DFT results

[DFT-r2SCAN] wolframite-type nickel(II) molybdate in P2/c, #13 (remark: not the ground state): V/N = 10.5 A^3/atom
[DFT-r2SCAN] Ir4Fe4Cr in I4/mmm, #139 (remark: doubtful): V/N = 13.4 A^3/atom
[PET-MAD-S 1.6 (machine-learned potential)] TaGe2 in P6222: V/N = 15.9 A^3/atom [observed: volume 15.79 Å³/atom (diffraction)]
[DFT-PBEsol] B1 strontium monotelluride: V/N = 36.2 A^3/atom
[PET-OMat-S+D3(BJ) (machine-learned potential)] Mo3W2S9Se in Cm, #8: V/N = 17.7 A^3/atom
[DFT-r2SCAN] Sc2AsSe in R-3m, #166: V/N = 20.5 A^3/atom
[Stillinger-Weber (force field)] HgCd2SeTe2 in Cmc21, #36: V/N = 31.8 A^3/atom
[PET-OMat-S (machine-learned potential)] MnCrTa4 in Amm2, #38: V/N = 15.9 A^3/atom
[MACE-MPA-0 (machine-learned potential)] CaTi2WO8 in C2/m: V/N = 12.8 A^3/atom
[r²SCAN+D3(BJ)] AgNb2F12 in P-1, #2: V/N = 14.3 A^3/atom
[r²SCAN+rVV10] Cu3Au-type Ir3Ti: V/N = 14.2 A^3/atom [observed: volume 14.36 Å³/atom (diffraction)]
[MACE-MPA-0 (machine-learned potential)] Zn2Mg8S8TeSe in Cm, #8: V/N = 23.9 A^3/atom
[DFT-PBEsol] IrTaCa in P4/nmm, #129: V/N = 22.9 A^3/atom
[rVV10] NiTa2S4 in P-3m1, #164: V/N = 17.1 A^3/atom
[DFT-PBEsol] Mn2Sc2CSi2 in I4/mmm, #139: V/N = 13.5 A^3/atom
[DFT-PBEsol] BaGe3TeSe3 in Cm, #8: V/N = 26.6 A^3/atom